At the r2SCAN+rVV10 level, C15 Laves phase Ir2Ce shows a net spin moment of 0.10 Bohr magnetons per atom.
At the revPBE, Reuss's bound, as under hydrostatic pressure level, GdFe3(BO3)4 (space group R32) shows a K0 of 139 GPa.
At the PBE0 level, In2Zn3S6 (space group P3m1, #156) shows a formation enthalpy of -0.78 eV per atom.
At the rev-vdW-DF2 level, Ca5(BO3)3F (space group Cm) shows an a-axis length of 8.131 Å, a b-axis length of 16.080 Å, a c lattice constant of 3.528 Å and an interaxial angle β of 100.64 °. In experiments on it, a = 8.129, b = 16.051, c = 3.539 Å (diffraction structure determination, on the paper's own axes).
According to r2SCAN0, AlNdO3 (space group R-3c, #167) has a formation enthalpy of -3.67 eV per atom. Experiment gives AlNdO3 (R-3c) a formation enthalpy of -1794.1 kJ/mol (perovskite, 298 K).
At the r2SCAN0 level, CdCs2Ge3Se8 (space group P2_12_12_1, #19) shows an atomic volume of 32.9 Å³ per atom. In the lab, it shows a volume of 31.10 Å³/atom (293 K, diffraction).
According to LDA, half-Heusler NiHoSb has an atomic volume of 19.6 Å³ per atom. Experimentally, NiHoSb (F-43m) has a volume of 20.46 Å³/atom (diffraction).
According to HSE, cubic perovskite NiKF3 has a K0 of 82 GPa. As measured, it has a bulk modulus of 85.07 GPa (cubic perovskite, 298 K, adiabatic, from single-crystal elastic constants, ultrasonic pulse).